DFT results

* Si4GeC3 in P-43m: GGA-PBEsol volume 12.6 Å³/atom
* WSeTe in Pm: r2SCAN+D3(BJ) volume 23.2 Å³/atom
* ordered Sn$_{0.5}$Ge$_{0.5}$S in Cm: PET-OMAD-S (machine-learned potential) volume 21.5 Å³/atom
* CoAl in R-3m: PET-OMat-S (machine-learned potential) volume 12.4 Å³/atom
* Heusler TiCo$_2$Sn in Fm-3m: GGA-PBEsol volume 13.5 Å³/atom [measured: volume 13.96 Å³/atom (diffraction)]
* PbSi$_2$ in P-6m2: GGA-PBE volume 26.9 Å³/atom
* CrMo$_3$C$_2$N$_2$ in P-6m2: PET-OMAD-S (machine-learned potential) volume 9.5 Å³/atom
* InGaAlAs$_3$ in Imm2: GGA-PBE volume 25.5 Å³/atom
* TaNbP2 in Pc: MACE-MPA-0 (machine-learned potential) volume 15.5 Å³/atom
* orthorhombic PtSi in Pnma: AM05 volume 14.8 Å³/atom [measured: volume 14.95 Å³/atom (diffraction)]
* RuV$_2$WO$_{10}$ in Pmn2$_1$: PET-OMat-S (machine-learned potential) volume 16.7 Å³/atom
* In4BiP3 in I4mm: PET-MAD-S 1.6 (machine-learned potential) volume 25.5 Å³/atom